Formula  Space group  System  Method  Result  experimental value
monoclinic lead sesquioxide  P21/c  -  SevenNet-l3i5 (machine-learned potential)  volume per atom 16.3 Å3/atom  volume = 15.28 Å³/atom (diffraction)
Hf2TiRu3Fe3Sn3  Imm2  -  SevenNet-0 (machine-learned potential)  bulk modulus K 152 GPa  -
trigonal Hf2SSe2Te  P3m1  -  rVV10  C33 42.46 GPa; C44 10.57 GPa; Poisson's ratio ν_H in the Hill approximation 0.242  -
rhombohedral ordered In0.2Al0.8N  R-3m  at 4 GPa  SCAN+rVV10  volume per atom 8.9 Å3/atom  -